[PBEsol] ZnAg2O4 in I41/a: cell volume per atom = 11.4 Å³ per atom
[HISS+SOC] MoCo2 in Cmcm: cell volume per atom = 11.9 Å³ per atom
[BEEF-vdW] Zn2Au2Cs2Te3Se in Cm: cell volume per atom = 36.0 Å³ per atom
[LDA] ordered Sn0.2Ge0.1Si0.7 in R3m: cell volume per atom = 22.4 Å³ per atom
[MACE-MPA-0 (machine-learned potential)] Pb2BeSSe2 in P-3m1: cell volume per atom = 23.2 Å³ per atom
[LAK] BaB2HfO6 in R-3: cell volume per atom = 13.1 Å³ per atom [observed: BaB2HfO6 (R3c): volume 13.00 Å³/atom (295 K, diffraction)]
[HSE06] YRhPb in P4/nmm: cell volume per atom = 23.0 Å³ per atom
[LDA] AgRuTiY in P4mm: cell volume per atom = 17.5 Å³ per atom
[vdW-DF-cx] ZrHfCS in R3m: cell volume per atom = 14.9 Å³ per atom
[HISS] Cd2MnO3 in P63mc (remark: not the ground state): cell volume per atom = 15.2 Å³ per atom
[SevenNet-l3i5 (machine-learned potential)] TlAgGeH6 in P312: cell volume per atom = 14.0 Å³ per atom
[r2SCAN] CoNi3V2Si6 in Fmm2: cell volume per atom = 13.1 Å³ per atom